DFT results

Formula; Symmetry; Case; Theory; Remark; Result; expt.
arsenolite (As2O3); Fd-3m; -; CHGNet 0.3.0+D3(BJ) (machine-learned potential); -; mean atomic volume 16 Å^3/atom; volume = 16.97 Å³/atom (295 K, diffraction)
monoclinic Y₃InGa₃AlN₈; Pm, No. 6; +1% uniaxial strain along [001]; HSE06@PBE; -; computed band gap 2.2 eV; -
CuCdZn4O6; Cm; -; DFT (PBE); -; mean bond length between the Cu site and its 4 nearest neighbours 1.992 Å; -
1T-SnSe₂; -; +0.5% uniaxial strain along [1-100]; MACE-MPA-0+D3(BJ) (machine-learned potential); without LO-TO splitting; maximum zone-center phonon frequency (no LO-TO splitting) 212 cm^-1; -